Computed values

| crystal | symmetry | system | method | result | measured |
|---|---|---|---|---|---|
| Bi<sub>2</sub>Cs<sub>3</sub> | C2/c, #15 | uniaxial strain ∥ [100]: +0.5% | GGA-PBEsol | lattice constant a 9.962 Å; lattice constant b 10.32 Å; lattice constant c 10.01 Å; density 5.457 g/cm³; mean distance to the nearest neighbour 3.501 Å; shortest distance from Bi to its first shell of neighbours 2.940 Å | Bi2Cs3 (C2/c): a = 10.078, b = 10.321, c = 10.145 Å (on the paper's own axes) |
| indium metaphosphate | Cc, #9 | ε<sub>biax</sub> = -1.5% in the (001) plane | r²SCAN | lattice constant a 13.41 Å; lattice constant b 6.512 Å; lattice constant c 9.741 Å; density 3.442 g/cm³; mean distance to the nearest neighbour 1.553 Å; shortest distance from O to its first shell of neighbours 1.476 Å | unstrained InP3O9 (monoclinic, Cc): density = 3.44 g/cm³ (calculated from lattice parameters) |
| PtPd<sub>2</sub>Fe | Pmmm, #47 | - | GGA-PBEsol | lattice constant a 2.702 Å; lattice constant b 3.826 Å; lattice constant c 5.449 Å; density 13.67 g/cm³; mean distance to the nearest neighbour 2.664 Å | - |
| V2SiN2S2 | P-6m2 | -0.8% biaxial strain in the (0001) plane | GGA-PBE | lattice constant a 2.996 Å; lattice constant c 10.39 Å; density 4.564 g/cm³; mean distance to the nearest neighbour 2.072 Å; shortest distance from N to its first shell of neighbours 1.730 Å; longest distance from N to its first shell of neighbours 2.158 Å | - |
| La<sub>2</sub>GeI<sub>2</sub> | R-3m, #166 | - | r2SCAN+D3(BJ) | lattice constant a 4.471 Å; lattice constant c 32.54 Å; density 5.343 g/cm³; mean distance to the nearest neighbour 3.167 Å | a = 4.465, c = 32.591 Å (diffraction) |
| ordered AlP<sub>0.5</sub>As<sub>0.5</sub> | R3m, #160 | - | GGA-PBE | lattice constant a 3.971 Å; lattice constant c 19.46 Å; density 2.997 g/cm³; mean distance to the nearest neighbour 2.410 Å | - |
| rock-salt TaC | Fm-3m | - | GGA-PBE | lattice constant a 4.479 Å; density 14.26 g/cm³; mean distance to the nearest neighbour 2.240 Å | a = 4.455 Å (B1 (NaCl), MC_x), density = 14.48 g/cm³ (fcc) |
| Al<sub>2</sub>Zn<sub>3</sub>Ge<sub>3</sub>N<sub>8</sub> | Cmm2, #35 | ε<sub>biax</sub> = +0.75% in the (001) plane | GGA-PBEsol | lattice constant a 6.415 Å; lattice constant b 6.419 Å; lattice constant c 8.817 Å; density 5.307 g/cm³; mean distance to the nearest neighbour 1.861 Å; shortest distance from Al to its first shell of neighbours 1.797 Å | - |
| colquiriite LiCAF | - | ε<sub>biax</sub> = +1.5% in the (0001) plane | GGA-PBEsol | lattice constant a 5.079 Å; lattice constant c 9.492 Å; density 2.945 g/cm³; mean distance to the nearest neighbour 1.895 Å; shortest distance from Li to its first shell of neighbours 2.031 Å; longest distance from Li to its first shell of neighbours 2.031 Å | unstrained LiCaAlF6 (P-31c): a = 4.996, c = 9.636 Å (diffraction); unstrained LiCaAlF6 (trigonal, P-31c): density = 2.99 g/cm³ (300 K) |
| ordered Mg<sub>0.125</sub>Hg<sub>0.375</sub>Zn<sub>0.5</sub>S | Pm, #6 | uniaxial strain ∥ [100]: +1.5% | GGA-PBEsol | lattice constant a 6.942 Å; lattice constant b 3.907 Å; lattice constant c 12.95 Å; density 5.407 g/cm³; mean distance to the nearest neighbour 2.381 Å; shortest distance from Zn to its first shell of neighbours 2.308 Å | - |
| Cu<sub>3</sub>Eu<sub>2</sub>P<sub>4</sub> | Ibam, #72 | - | PBE+U | lattice constant a 9.385 Å; lattice constant b 11.81 Å; lattice constant c 5.900 Å | - |
| AlCu<sub>6</sub>Ge | Pmm2, #25 | ε<sub>biax</sub> = -2% in the (100) plane | GGA-PBEsol | lattice constant a 4.226 Å; lattice constant b 5.067 Å; lattice constant c 4.401 Å; density 8.474 g/cm³; mean distance to the nearest neighbour 2.520 Å; shortest distance from Cu to its first shell of neighbours 2.513 Å | - |
| NiHfGe<sub>2</sub> | Pmn2<sub>1</sub>, #31 | uniaxial strain ∥ [001]: -2.4% | GGA-PBEsol | lattice constant a 3.893 Å; lattice constant b 6.014 Å; lattice constant c 5.271 Å; density 10.29 g/cm³; mean distance to the nearest neighbour 2.459 Å; shortest distance from Hf to its first shell of neighbours 2.622 Å | - |
| PdIrCo4Pt2 | P2/m | - | GGA-PBEsol | lattice constant a 4.603 Å; lattice constant b 2.648 Å; lattice constant c 8.575 Å; density 14.93 g/cm³; mean distance to the nearest neighbour 2.598 Å; β of the conventional cell 100.3 ° | - |
| PdCo<sub>8</sub>Fe<sub>3</sub> | P2/m, #10 | ε<sub>biax</sub> = -2% in the (010) plane | GGA-PBEsol | lattice constant a 4.902 Å; lattice constant b 3.603 Å; lattice constant c 7.745 Å; density 9.537 g/cm³; mean distance to the nearest neighbour 2.396 Å; shortest distance from Pd to its first shell of neighbours 2.451 Å | - |
| ordered In<sub>0.5</sub>Ga<sub>0.5</sub>N | Cm, #8 | uniaxial strain ∥ [001]: -1% | GGA-PBEsol | lattice constant a 12.41 Å; lattice constant b 3.352 Å; lattice constant c 7.931 Å; density 6.643 g/cm³; mean distance to the nearest neighbour 2.007 Å; shortest distance from Ga to its first shell of neighbours 1.908 Å | - |
| lithium hydroxide | P4/nmm, #129 | - | PBE+D3(BJ) | lattice constant a 3.512 Å; lattice constant c 4.094 Å; density 1.575 g/cm³; mean distance to the nearest neighbour 1.294 Å | a = 3.55, c = 4.35 Å (tetragonal), density = 1.46 g/cm³ (tetragonal, 298 K) |
| Ta<sub>2</sub>NbTi<sub>2</sub>C<sub>5</sub> | R3m, #160 | - | r²SCAN | lattice constant a 3.128 Å; lattice constant c 38.24 Å; density 9.387 g/cm³; mean distance to the nearest neighbour 2.203 Å; shortest distance from C to its first shell of neighbours 2.184 Å; longest distance from C to its first shell of neighbours 2.239 Å | - |
| ordered Zr<sub>0.25</sub>Ti<sub>0.75</sub>O<sub>2</sub> | P-4m2, #115 | uniaxial strain ∥ [001]: +1.5% | GGA-PBE | lattice constant a 3.842 Å; lattice constant c 10.13 Å; density 4.028 g/cm³; mean distance to the nearest neighbour 1.980 Å; shortest distance from Zr to its first shell of neighbours 2.025 Å; longest distance from Zr to its first shell of neighbours 2.227 Å | - |
| Pb4Sn3S5Se2 | R3m | -3% biaxial strain in the (0001) plane | GGA-PBE | lattice constant a 4.115 Å; lattice constant c 74.93 Å; density 6.814 g/cm³; mean distance to the nearest neighbour 2.947 Å; shortest distance from S to its first shell of neighbours 2.906 Å; longest distance from S to its first shell of neighbours 2.986 Å | - |
| Mg4SnGeSi2O12 | P1 | +1% biaxial strain in the (100) plane | GGA-PBEsol | lattice constant a 5.440 Å; lattice constant b 6.924 Å; lattice constant c 7.021 Å; density 3.698 g/cm³; mean distance to the nearest neighbour 1.777 Å; shortest distance from Si to its first shell of neighbours 1.627 Å | - |
| Sr<sub>3</sub>SiSe | P3m1, #156 | P = 1 GPa | GGA-PBE | lattice constant a 4.929 Å; lattice constant c 7.995 Å; density 3.652 g/cm³; mean distance to the nearest neighbour 3.112 Å; shortest distance from Sr to its first shell of neighbours 2.923 Å; longest distance from Sr to its first shell of neighbours 3.836 Å | - |
| ordered In<sub>0.8</sub>Al<sub>0.2</sub>P<sub>0.2</sub>As<sub>0.8</sub> | Cm, #8 | ε<sub>biax</sub> = -1% in the (010) plane | r²SCAN | lattice constant a 13.88 Å; lattice constant b 4.246 Å; lattice constant c 10.26 Å; density 5.159 g/cm³; mean distance to the nearest neighbour 2.536 Å; shortest distance from As to its first shell of neighbours 2.444 Å | - |
| MoVSiN | R3m, #160 | P = 1.5 GPa | GGA-PBEsol | lattice constant a 2.800 Å; lattice constant c 20.17 Å; density 6.874 g/cm³; mean distance to the nearest neighbour 2.175 Å; mean distance from the Mo site to its 3 nearest neighbours 2.105 Å | - |
| AlAuTe<sub>2</sub> | P-3m1, #164 | - | r²SCAN | lattice constant a 4.031 Å; lattice constant c 6.977 Å; density 8.104 g/cm³; mean distance to the nearest neighbour 2.883 Å | - |
| titanium nitride iodide | - | freestanding sheet | GGA-PBEsol | lattice constant a 3.494 Å; lattice constant b 3.942 Å; mean distance to the nearest neighbour 2.269 Å; height between the outermost atoms 5.738 Å; shortest distance from N to its first shell of neighbours 2.001 Å; longest distance from N to its first shell of neighbours 2.016 Å | - |
| SnZrSSe<sub>3</sub> | - | freestanding sheet | GGA-PBE | lattice constant a 3.758 Å; lattice constant b 6.696 Å; mean distance to the nearest neighbour 2.630 Å; height between the outermost atoms 3.269 Å; shortest distance from Zr to its first shell of neighbours 2.522 Å; longest distance from Zr to its first shell of neighbours 2.810 Å | - |
| Zr3N2O3 | Cmc21 | -1% biaxial strain in the (100) plane | GGA-PBEsol | lattice constant a 3.992 Å; lattice constant b 10.59 Å; lattice constant c 10.62 Å; density 5.173 g/cm³; mean distance to the nearest neighbour 2.067 Å; shortest distance from O to its first shell of neighbours 2.034 Å | - |
| Hf4TiC2N3 | R3m | +0.75% uniaxial strain along [0001] | r²SCAN | lattice constant a 3.204 Å; lattice constant c 39.23 Å; density 11.82 g/cm³; mean distance to the nearest neighbour 2.242 Å; shortest distance from Ti to its first shell of neighbours 2.192 Å; longest distance from Ti to its first shell of neighbours 2.223 Å | - |
| AgLiCl<sub>2</sub> | R-3m, #166 | - | r²SCAN | lattice constant a 3.750 Å; lattice constant c 18.93 Å; density 4.012 g/cm³; mean distance to the nearest neighbour 2.638 Å; shortest distance from Ag to its first shell of neighbours 2.768 Å; longest distance from Ag to its first shell of neighbours 2.768 Å | - |
| BiMn<sub>2</sub>CuSe<sub>4</sub> | Cm, #8 | - | GGA-PBEsol | lattice constant a 13.98 Å; lattice constant b 4.116 Å; lattice constant c 6.658 Å; density 6.067 g/cm³; mean distance to the nearest neighbour 2.454 Å; β of the conventional cell 93.85 ° | - |
| hcp aluminum | P6<sub>3</sub>/mmc, #194 | ε<sub>biax</sub> = -0.8% in the (0001) plane | GGA-PBE | lattice constant a 2.834 Å; lattice constant c 4.711 Å; density 2.735 g/cm³; mean distance to the nearest neighbour 2.834 Å; shortest distance from Al to its first shell of neighbours 2.834 Å; longest distance from Al to its first shell of neighbours 2.868 Å | unstrained Al (Fm-3m): density = 2.71 g/cm³ (rolled) |